Simulation summary

We ran HSEsol on MoSSe (P-6m2) (-1.5% uniaxial strain along [11-20]) and found that its calculated band gap is 1.24 eV. As measured, MoSSe (P3m1) has an optical gap of 1.78 eV (film, 1 layer, 0 K, photoluminescence of the neutral exciton).

We ran r2SCAN on HfO2 (P42/nmc) (+4.5% biaxial strain in the (001) plane) and found that its calculated band gap is 3.93 eV. Experimentally, unstrained HfO2 (monoclinic, P21/c) has a band gap of 5.7 eV.

When laffittite (AgHgAsS3) (-1% (001) biaxial strain) is calculated with PBE, the calculated band gap is 1.22 eV. In the lab, unstrained AgHgAsS3 (Cc) shows a band gap of 1.9 eV (powder).

When a two-dimensional crystal of HfNI is calculated with optB88-vdW, the calculated band gap is 0.98 eV.

We ran PBE on tausonite (SrTiO3) (-3% [111] uniaxial strain) and found that its calculated band gap is 1.70 eV. In experiments on unstrained SrTiO3 (cubic perovskite, Pm-3m), the band gap is 3.2 eV.

We ran PBEsol on AlAsO4 (I-4) and found that its calculated band gap is 4.35 eV.

We ran PBEsol on TiSiC2 (P63mc) (in the HfSiC2 lattice) and found that its calculated band gap is 1.15 eV.

We ran WC on SiC (P63/mmc) and found that its calculated band gap is 0.00 eV. When SiC (2H, P63mc) is measured, the band gap is 3.2 eV.

We ran HSE06@PBE on Sr2BiNbO6 (Amm2) and found that its calculated band gap is 4.44 eV.

When ordered AlAs0.5Sb0.5 (R3m) (shear strain of +6.75% between the [1-100] and [0001] directions) is calculated with HSE06@PBE, the calculated band gap is 0.89 eV.

We ran PBEsol on ThPt2Si2 (I4/mmm) (-3.6% biaxial strain in (100), no Poisson relaxation) and found that its calculated band gap is 0.00 eV.

When SnSi3O8 (P3) (-3% biaxial strain in the (0001) plane) is calculated with PBEsol, the calculated band gap is 3.43 eV.

When InAl3O6 (R3) is calculated with PBEsol, the calculated band gap is 3.68 eV.

We ran GW (G0W0 from PBE) on Al2SeS (P-6m2) (at 4 GPa) and found that its calculated band gap is 1.75 eV.

We ran LDA on ordered Zn0.5Hg0.5Te (R3m) (-2% (0001) biaxial strain) and found that its calculated band gap is 0.00 eV.

When WTi3Se5TeS2 (P3m1) (shear strain of +4.5% between the [1-100] and [0001] directions) is calculated with LDA, the calculated band gap is 0.00 eV.